Simulation summary

r2SCAN+rVV10 run on TaMo3S4Te4 [Pm] finished: density of states within about 0.4 eV of the Fermi level = 0.290 states/eV per atom
HSE06 run on SrIrIn2Ga2 [Pmma] finished: density of states within about 0.4 eV of the Fermi level = 0.239 states/eV per atom
GFN1-xTB (tight binding) run on GaB4P5 [R3m], Sn at the Ga position (Sn_Ga), on 1 of 4 sublattice sites finished: density of states within about 0.4 eV of the Fermi level = 0.089 states/eV per atom
r2SCAN+rVV10 run on L10 NiFe finished: density of states within about 0.4 eV of the Fermi level = 0.614 states/eV per atom, spin polarisation near the Fermi level = -58.00 %, largest spin moment on one atom = 2.962 μB [experimental value: NiFe (alloy, Fm-3m): ordered moment 2.6 μB (for Fe, neutron diffuse scattering)]